MgB2ZrO6 [R-3], -2.25% biaxial strain in the (0001) plane | PBE | harmonic average of the effective mass of holes over crystal directions: 2.387 m_e | E(ε) − E(0): 10.46 meV atom⁻¹ | ⟨σ_∥⟩ (tension positive): -7.427 GPa
GaAl2BAs4 [Pm] | PBE | harmonic average of the effective mass of holes over crystal directions: 0.195 m_e
Heusler Co2MnGa [Fm-3m] | TPSS | V/N: 11.3 Å³/atom
WCrN2 [P3m1], in the unit cell of WMoN2 | r2SCAN | magnetic moment: 0.52 μ_B/atom
CdZnO2 [P3m1] | r2SCAN | calculated minimum direct band gap: 0.253 eV
TiNb2CN2 [P3m1] | AM05 (remark: doubtful: it includes the strain energy of another functional's geometry) | formation enthalpy: -1.26 eV per atom
cadmoselite (cadmium selenide) | PW91 | calculated minimum direct band gap: 0.668 eV [lab value: band gap 1.7 eV (300 K)]
SnAl5 [C2/m] | SevenNet-0 (machine-learned potential) (remark: doubtful: it relaxed to a cell whose proportions differ from the given one's by over 8%) | lowest zone-centre optic mode frequency (negative when imaginary): 33.32 1/cm
K4TiSe4 [P-43m] | LDA | Voigt–Reuss–Hill shear modulus: 10.03 GPa | E_Hill: 26.17 GPa | stiffness matrix element C11: 44.24 GPa | stiffness matrix element C12: 11.39 GPa | stiffness matrix element C44: 7.13 GPa
LiCuS2 [Pnnm], -4.5% (010) biaxial strain, out-of-plane dimension fixed | vdW-DF2 | E(ε) − E(0): 26.45 meV atom⁻¹ | ⟨σ_∥⟩ (tension positive): -5.657 GPa
B1 indium nitride, -0.75% uniaxial deformation along [001] | LDA | calculated band gap E_g: 0.26 eV [lab value: unstrained InN (P63mc): band gap 0.7 eV (300 K, direct)]
Ga3NAs2 [Imm2] | PBEsol | incompressibility: 90 GPa
cubic magnesium germanide | PBEsol | longitudinal wave speed c_L in a polycrystal: 5.947 km s⁻¹ | polycrystalline transverse sound velocity: 3.721 km s⁻¹ | θ_D from elastic constants: 439.3 K [lab value: Debye temperature 488 K]
MnNi [P-6m2] | r2SCAN (remark: not the ground state; doubtful) | calculated density: 9.102 g/cc | mean distance to the closest neighbouring atom: 2.437 angstrom | a-axis length: 2.437 angstrom | c-axis length: 4.031 angstrom | average Ni-site bond length (12 nearest neighbors): 2.447 angstrom
SiGe [Amm2], -1.2% biaxial strain in the (100) plane | Tersoff (force field) | lowest zone-centre optic mode frequency (negative when imaginary): 121.6 1/cm
scheelite-type sodium perrhenate | PBEsol+U | harmonic average of the effective mass of holes over crystal directions: 2.872 m_e
GeTe, sheet, -1.5% biaxial strain in its plane | SCAN | calculated band gap E_g: 0.29 eV
MgHgS2 [P-4m2] | r2SCAN+D4 | harmonic average of the effective mass of holes over crystal directions: 0.417 m_e
TaNb2TiC3 [R3m] | MACE-MPA-0 (machine-learned potential) | Voigt–Reuss–Hill shear modulus: 43.79 GPa | E_Hill: 123.7 GPa | stiffness matrix element C11: 453.6 GPa | stiffness matrix element C12: 173.0 GPa | stiffness matrix element C13: 149.6 GPa | stiffness matrix element C33: 315.8 GPa
LaRu3Si2 [P6/mmm] | PBE | V/N: 17.0 Å³/atom [lab value: LaRu3Si2 (P63/m): volume 16.55 Å³/atom (diffraction)]
NbW2MoSe8 [Pmm2], ε_biax = -0.75% in the (010) plane | r2SCAN+D3(BJ) (remark: doubtful: the average over energy may be far from the value at the Fermi level itself, and can even change the other way) | average DOS within approximately ±0.4 eV of the Fermi level: 0.237 states/eV per atom
SnGe7Si4 [P3m1] | PET-MAD-S 1.6 (machine-learned potential) | V/N: 22.9 Å³/atom
TlGaSSe, sheet | r2SCAN (remark: doubtful) | ionization potential (IP): 5.24 eV
WTiS2Se2 [P3m1] | PBE+D3(BJ) (remark: doubtful) | average DOS within approximately ±0.2 eV of the Fermi level: 0.214 states/eV per atom
Sn2Ge2S7Se [P3m1], at 8 GPa | PET-OMAD-S+D3(BJ) (machine-learned potential) | V/N: 17.5 Å³/atom
Au3Sn [Pm-3m] | r2SCAN (remark: doubtful) | Fermi velocity averaged over the Fermi surface: 9.288 10⁵ m/s
Pb3La3TlGa2 [P3] | PET-OMAD-S (machine-learned potential) | lowest zone-centre optic mode frequency (negative when imaginary): 14.05 1/cm
MgLi2 [Fd-3m] | SevenNet-0 (machine-learned potential) | V/N: 19.7 Å³/atom
tungstenite (tungsten disulfide) [P63/mmc] | rev-vdW-DF2 | lowest zone-centre optic mode frequency (negative when imaginary): 26.72 1/cm
La2Ru3Fe3Si4 [P2/m], -1.5% uniaxial deformation along [010] | PBE | calculated band gap E_g: 0.00 eV
SnTiO2 [P-6] | TPSS | average DOS within approximately ±0.4 eV of the Fermi level: 0.468 states/eV per atom
RbMg2AsS [I-4m2] | mBJ+SOC (remark: doubtful) | harmonic average of the effective mass of holes over crystal directions: 3.210 m_e